- Sb2InP3 (P-6m2): PBE+D3(BJ) (remark: doubtful: it includes the strain energy of another functional's geometry) formation energy 0.24 eV per atom
- monoclinic YScTaNbO8 (P2): PBEsol formation energy -3.25 eV per atom
- AgPt3Au2 (C2): r2SCAN formation energy 0.02 eV per atom
- delta-WN (P-6m2): PBEsol formation energy -0.29 eV per atom [experiment: formation enthalpy = -24.5 kJ/mol (δ, WC-type, 298 K)]
- trigonal ordered GaTe0.5Se0.5 (P3m1): r2SCAN (remark: doubtful: it includes the strain energy of another functional's geometry) formation energy -0.54 eV per atom
- Sr4Ca4SnGe3 (Pm): RPBE+D3 (remark: doubtful: it includes the strain energy of another functional's geometry) formation energy -0.59 eV per atom
- monoclinic ordered SnSe0.5Te0.5 (P21/m): rev-vdW-DF2 formation energy -0.37 eV per atom
- rock-salt TiN (Fm-3m): PBE (remark: doubtful: it includes the strain energy of another functional's geometry) formation energy -1.73 eV per atom [experiment: formation enthalpy = -80 kcal/mol, or -1.73 eV/atom (298 K)]
- cubic Ca3Rh4Sn13 (Pm-3n): PET-OMAD-S (machine-learned potential) formation energy -0.56 eV per atom
- orthorhombic PdNi (Pmmn): SevenNet-0 (machine-learned potential) formation energy 0.06 eV per atom
- monoclinic TiSn2S4Se2 (Cm), 2D form, 1-layer slab: r2SCAN+rVV10 formation energy -0.74 eV per atom
- monoclinic PdSeS (P21/c): PBE (remark: doubtful: it includes the strain energy of another functional's geometry) formation energy -0.22 eV per atom
- monoclinic TaW3Ag (Cm): PET-OMAD-S (machine-learned potential) formation energy 0.29 eV per atom
- trigonal AlBCO (P3m1), 2D form, 1-layer slab: LDA (remark: doubtful: it includes the strain energy of another functional's geometry) formation energy -1.23 eV per atom
- B2 IrAl: LDA formation energy -0.97 eV per atom [experiment: formation enthalpy = -185 kJ/mol (give or take 0.018, by direct synthesis calorimetry)]
- PdNiGe (P4/nmm): r2SCAN (remark: doubtful: it includes the strain energy of another functional's geometry) formation energy -0.44 eV per atom